Task: estimate the r²SCAN result for GaAlP<sub>2</sub> (P3m1, #156).
Answer: hole eff. mass (directional harmonic avg.) 0.363 m0

Q: What does GGA-PBEsol give for Mn3Pt (P-4m2) (-1.5% biaxial strain in the (001) plane)?
A: The out-of-plane strain normal to (001) is 1.184 %.

Task: estimate the GGA-PBE result for a free-standing 2D crystal of Hf<sub>3</sub>S<sub>4</sub>Se<sub>2</sub> (ε<sub>biax</sub> = -1.5% in plane).
Answer: valence band maximum below the vacuum level 5.83 eV

Q: What does HSE03 give for a sheet of WMoSe4 (+2% biaxial strain in its plane)?
A: The valence band maximum below the vacuum level is 5.62 eV.

Q: What does GGA-PBEsol give for NbS2 (I41/amd)?
A: The mean atomic volume is 18.5 Å³/atom.

Q: What does GGA-PBEsol give for ZrTiO<sub>4</sub> (P-4m2, #115)?
A: The mean atomic volume is 10.4 Å³/atom.

Q: What does GGA-PBEsol give for In4CN3 (Pm-3m)?
A: The D<sub>calc</sub> is 8.321 g cm⁻³, the mean nearest-neighbour (NN) spacing is 2.339 Å, the unit cell dimension a is 4.679 Å and the average distance from the In site to its 6 nearest neighbors is 2.339 Å.

Q: What does PET-OMAD-S (machine-learned potential) give for delafossite CuInO2 (R-3m) (+1.5% biaxial strain in the (0001) plane)?
A: The mean atomic volume is 13.9 Å³/atom.
As measured, unstrained CuInO2 (R-3m) has a volume of 13.60 Å³/atom (diffraction).

Q: What does r²SCAN give for CoNi<sub>4</sub>Si<sub>10</sub> (I4/mmm, #139)?
A: The average DOS within approximately ±0.4 eV of the Fermi level is 0.196 states/eV per atom.

Q: What does r²SCAN give for TiFePdSi2 (I-4m2) (on the lattice of ZrFePdSi2)?
A: The average DOS within approximately ±0.2 eV of the Fermi level is 0.630 states/eV per atom.

Task: estimate the DFT-LDA result for Zr<sub>2</sub>InSi (P6<sub>3</sub>/mmc, #194) (remark: doubtful: it includes the strain energy of another functional's geometry).
Answer: formation enthalpy -0.46 eV per atom

Q: What does GGA-PBEsol give for SnSiN2O (Cc)?
A: The D<sub>calc</sub> is 4.254 g cm⁻³, the mean nearest-neighbour (NN) spacing is 1.739 Å, the unit cell dimension a is 9.610 Å, the b-axis length is 5.949 Å, the unit cell dimension c is 5.215 Å and the conventional unit cell angle β is 92.12 deg.

Task: estimate the r²SCAN result for HfO<sub>2</sub> (P4<sub>2</sub>/mnm, #136) (cell parameters taken from TiO<sub>2</sub>).
Answer: lowest q = 0 optical phonon frequency ν<sub>opt</sub> (minus sign if imaginary) -217.9 cm^-1

Q: What does GGA-PBEsol give for Mo<sub>4</sub>S<sub>3</sub>Se<sub>3</sub>Te<sub>2</sub> (P3m1, #156) (remark: doubtful: it includes the strain energy of another functional's geometry)?
A: The formation enthalpy is -0.65 eV per atom.

Task: estimate the GGA-PBEsol result for Co<sub>3</sub>Ru<sub>3</sub>Ni<sub>2</sub> (Pmm2, #25).
Answer: average DOS within approximately ±0.2 eV of the Fermi level 1.342 states/eV per atom, DOS spin polarization near E<sub>F</sub> 2.63 % and maximum spin magnetic moment on a single atom 0.692 μ_B

Task: estimate the GGA-PBE result for cubic PbMoO<sub>3</sub>.
Answer: compression modulus 186 GPa